At the r2SCAN level, Sr3Ag2 (P4/mbm) shows a cell volume per atom of 34.7 Å³ per atom. Measurements on Sr3Ag2 (R-3) find a volume of 35.54 Å³/atom (diffraction).

According to r²SCANh, In2GeSe (I-42d) has a cell volume per atom of 29.4 Å³ per atom.

At the r2SCAN level, layered Li2MnO3 (C2/m) shows a cell volume per atom of 8.2 Å³ per atom. In experiments on Li2MnO3 (C2/m), the volume is 8.24 Å³/atom (diffraction).

At the r2SCAN level, CuP2 (P21/c) shows a cell volume per atom of 16.0 Å³ per atom. In the lab, it shows a volume of 16.14 Å³/atom (diffraction).

According to r2SCAN, Ti4WIr3 (I4/mmm) has a cell volume per atom of 15.0 Å³ per atom.

At the r2SCAN level, MnCo3Ga4 (P4/mmm) shows a cell volume per atom of 12.2 Å³ per atom.

At the HSE06 level, Bi16HfO19(SO3)7 (P1) shows a cell volume per atom of 15.2 Å³ per atom.

According to r2SCAN, Ti6NiC4 (Cmcm) has a cell volume per atom of 11.6 Å³ per atom.

According to r2SCAN, Mn3Co20B6 (Fm-3m) has a cell volume per atom of 9.8 Å³ per atom.

According to r2SCAN, ZrFe15Pt40 (P1) has a cell volume per atom of 14.8 Å³ per atom.

At the r²SCAN+rVV10 level, Sc5Te2 (Cmcm) shows a cell volume per atom of 22.8 Å³ per atom.

At the r²SCAN+rVV10 level, Y2AgS (Cmcm) shows a cell volume per atom of 22.8 Å³ per atom.

According to HSE06, ordered Ba0.5Ca0.5TiO3 (Amm2) has a cell volume per atom of 12.8 Å³ per atom.

According to r2SCAN, Fe5CoGa2 (Pbam) has a cell volume per atom of 12.1 Å³ per atom.

At the r²SCAN+rVV10 level, Sc4GeTe4 (C2/m) shows a cell volume per atom of 26.6 Å³ per atom.

At the r2SCAN level, LaMg6Sn2 (P-3m1) shows a cell volume per atom of 24.5 Å³ per atom.